B3LYP gives LiSrAl3N4 (P-1) a calculated lowest direct bandgap of 4.83 eV.
G0W0 from r2SCAN predicts that paratellurite (TeO2) (on the r2SCAN structure) has a calculated lowest direct bandgap of 4.66 eV. Experimentally, it has a smallest direct gap of 3.79 eV (alpha-TeO2 (paratellurite), powder, diffuse reflectance spectroscopy).
RPBE gives KIO4 (I41/a) a calculated lowest direct bandgap of 2.54 eV.
r2SCAN0 predicts that CsYTe3O8 (R-3) (on the r2SCAN structure) has a calculated lowest direct bandgap of 5.72 eV.
CAM-B3LYP predicts that antifluorite Na2Se (Fm-3m) (on the r2SCAN+rVV10 structure) has a calculated lowest direct bandgap of 5.68 eV.
an optimally tuned hybrid with spin-orbit coupling predicts that ZnSe (on the r2SCAN structure) has a calculated lowest direct bandgap of 2.83 eV. In experiments on it, the band gap is 2.69 eV (bulk, UV-Vis absorption).
DD-RSH-CAM predicts that CoSb3 skutterudite (on the r2SCAN structure) has a calculated lowest direct bandgap of 1.11 eV. When it is measured, the band gap is 0.03 eV (skutterudite, ultraviolet photoemission spectroscopy).
B3LYP gives K2Mg(CO3)2 (R-3m) a calculated lowest direct bandgap of 6.44 eV.
r2SCANh gives Cd4As2Br3 (Pa-3) (on the r2SCAN+rVV10 structure) a calculated lowest direct bandgap of 1.98 eV.
B3LYP gives tetragonal CeVO4 (I4_1/amd) a calculated lowest direct bandgap of 2.44 eV. As measured, it has a band gap of 1.8 eV (powder, diffuse reflectance).
HSE06, corrected for spin-orbit coupling gives ThOTe (P4/nmm) (remark: it relaxed far from the starting structure) a calculated lowest direct bandgap of 1.05 eV. When it is measured, the optical gap is 1.45 eV (at an unstated temperature, by optical absorption, on a single crystal).
rVV10 predicts that K2CuIn3Se6 (C2/c) has a calculated lowest direct bandgap of 0.45 eV.
B3LYP predicts that tetragonal PtS (on the r2SCAN structure) has a calculated lowest direct bandgap of 2.06 eV. When it is measured, the optical gap is 0.8 eV (tetragonal, B17, polycrystal).
RPBE predicts that Ba3GeS5 (Pnma) has a calculated lowest direct bandgap of 2.24 eV. As measured, it has a band gap of 3.0 eV (orthorhombic, single crystal).
r2SCANh gives CdP4 (P2_1/c) (on the r2SCAN structure) a calculated lowest direct bandgap of 1.25 eV. Experimentally, it has an optical gap of 1.0 eV (monoclinic, polycrystal, 300 K, optical absorption edge).
r2SCANh gives Cs2CdGe3S8 (P2_12_12_1) a calculated lowest direct bandgap of 3.49 eV. As measured, it has a band gap of 3.38 eV (orthorhombic).
HISS predicts that chalcostibite CuSbS2 (on the r2SCAN+rVV10 structure) has a calculated lowest direct bandgap of 2.02 eV. Experiment gives it a smallest direct gap of 1.6 eV (300 K, optical absorption).
PBE predicts that CaGa2O4 (Pna21) has a calculated lowest direct bandgap of 3.00 eV.
PBE gives CoTiO3 (R-3) a calculated lowest direct bandgap of 0.22 eV.
G0W0 from PBE gives chalcopyrite MgSiP2 (I-42d) (on the r2SCAN structure) a calculated lowest direct bandgap of 2.17 eV. Experimentally, MgSiP2 (I-42d) has a band gap of 2.34 eV (chalcopyrite, UV-vis-NIR transmittance).
G0W0 from r2SCAN predicts that cristobalite-type BPO4 (I-4) (on the r2SCAN structure) has a calculated lowest direct bandgap of 11.50 eV.
LAK gives Fe2B2O5 (P-1) a calculated lowest direct bandgap of 0.99 eV. In the lab, it shows a band gap of 3.6 eV (absorption edge from diffuse reflectance).
PBE0 gives tetragonal CsAuBr3 perovskite (I4/mmm) (on the r2SCAN+rVV10 structure) a calculated lowest direct bandgap of 1.31 eV. Experimentally, it has a band gap of 1.6 eV (optical measurement).
G0W0 from r2SCAN gives Bi12SiO20 (I23) (on the r2SCAN structure) a calculated lowest direct bandgap of 4.16 eV.